DFT results

We ran r2SCAN meta-GGA on Ba3Sr3S2Te2Se2 (space group P2/m, #10) and found that its average volume per atom is 35.2 Å^3/atom.

We ran PET-MAD-S 1.6 (machine-learned potential) on AgAl (space group C2/m, #12) and found that its average volume per atom is 16.5 Å^3/atom. Experiment gives AgAl (R-3m) a volume of 17.18 Å³/atom (diffraction).

When Mg8In6AlCd (space group I4/mmm, #139) is calculated with DFT (PBEsol), the average volume per atom is 21.8 Å^3/atom.

When HfNbAg (space group P4/nmm, #129) is calculated with DFT (PBEsol), the average volume per atom is 18.3 Å^3/atom.

We ran DFT-LDA on SrInP (space group Pnma) and found that its average volume per atom is 26.3 Å^3/atom.

We ran DFT (PBEsol) on MgPd2In (space group P4/mmm, #123) and found that its average volume per atom is 16.4 Å^3/atom.

We ran r2SCAN+D3(BJ) on AlTaS4 (space group P2/m) and found that its average volume per atom is 20.2 Å^3/atom.

We ran HSE06 hybrid DFT on YAuAgGa (space group Imm2, #44) and found that its average volume per atom is 19.7 Å^3/atom.

We ran HSE06 hybrid DFT on ordered PbSnS1.5Se0.5 (space group P4mm, #99) and found that its average volume per atom is 26.7 Å^3/atom.

We ran PET-OMat-S (machine-learned potential) on La2Ni2In (space group P4/mbm, #127) and found that its average volume per atom is 22.7 Å^3/atom.

When IrIn2 (space group I4/mcm, #140) is calculated with r2SCAN meta-GGA, the average volume per atom is 20.1 Å^3/atom.

We ran r2SCAN meta-GGA on SrSeO4 (strontium selenate) (space group I41/a, #88) and found that its average volume per atom is 14.0 Å^3/atom. As measured, SrSeO4 (P21/c) has a volume of 14.52 Å³/atom (diffraction).

When Li2PbGeCl6 (space group R3) is calculated with vdW-DF3-opt2, the average volume per atom is 23.4 Å^3/atom.

We ran DFT-LDA on Nb2Sn (space group I4/mmm, #139) and found that its average volume per atom is 18.5 Å^3/atom.

When Y6Al2C (space group Fm-3m, #225) is calculated with DFT (PBEsol), the average volume per atom is 24.5 Å^3/atom.

When InTaO4 (indium tantalate) (space group Cmmm, #65) is calculated with MACE-MPA-0 (machine-learned potential), the average volume per atom is 12.9 Å^3/atom. As measured, InTaO4 (P2/c) has a volume of 11.98 Å³/atom (diffraction).

We ran rVV10 on NbFe2Te3 (space group P21/m) and found that its average volume per atom is 24.0 Å^3/atom.

When ordered MgZr0.5Ti0.5O3 (space group P21/c, #14) is calculated with DFT (PBEsol), the average volume per atom is 10.6 Å^3/atom.

When CaTiO3 (calcium titanate) (space group R-3, #148) is calculated with r2SCAN meta-GGA, the average volume per atom is 12.1 Å^3/atom. Experiment gives CaTiO3 (Pnma) a volume of 11.18 Å³/atom (diffraction).

We ran r2SCAN meta-GGA on FeCoGe4 (space group Cmmm, #65) and found that its average volume per atom is 16.6 Å^3/atom.

We ran MACE-MPA-0+D3(BJ) (machine-learned potential) on RuIn3 (space group P42/mnm, #136) and found that its average volume per atom is 22.1 Å^3/atom.

When ordered In0.5Al0.5P0.25Sb0.75 (space group Cmm2, #35) is calculated with DFT (PBEsol), the average volume per atom is 29.3 Å^3/atom.

We ran r2SCAN meta-GGA on Cs2TaBrCl3I2 (space group Fmm2, #42) and found that its average volume per atom is 36.8 Å^3/atom.

When L12 TiCo3 (space group Pm-3m) is calculated with r2SCAN meta-GGA (remark: doubtful), the average volume per atom is 11.5 Å^3/atom. Measurements on it find a volume of 11.38 Å³/atom (diffraction).

We ran PET-OMat-S (machine-learned potential) on BaVNiAsP (space group C2221, #20) and found that its average volume per atom is 20.5 Å^3/atom.

When MgBe3Cd2Se6 (space group P1, #1) is calculated with r2SCAN meta-GGA, the average volume per atom is 22.1 Å^3/atom.

We ran DFT (PBEsol) on Ge6TeSe5 (space group Cm, #8) and found that its average volume per atom is 22.5 Å^3/atom.

When V4Cr3Mo2 (space group Cm, #8) is calculated with SevenNet-l3i5 (machine-learned potential), the average volume per atom is 13.2 Å^3/atom.

We ran r2SCAN meta-GGA on NaGe6 (space group Cmcm, #63) and found that its average volume per atom is 22.3 Å^3/atom.

When RbNaCdO2 (space group C2/c) is calculated with HSE06 hybrid DFT, the average volume per atom is 18.1 Å^3/atom.

When TiGe2 (titanium digermanide) (space group P21/m, #11) is calculated with DFT (PBEsol), the average volume per atom is 15.7 Å^3/atom. In the lab, TiGe2 (Fddd) shows a volume of 15.97 Å³/atom (diffraction).

When ordered FeSi0.5Ge3.5As1.5P2.5 (space group P1, #1) is calculated with DFT (PBEsol), the average volume per atom is 17.7 Å^3/atom.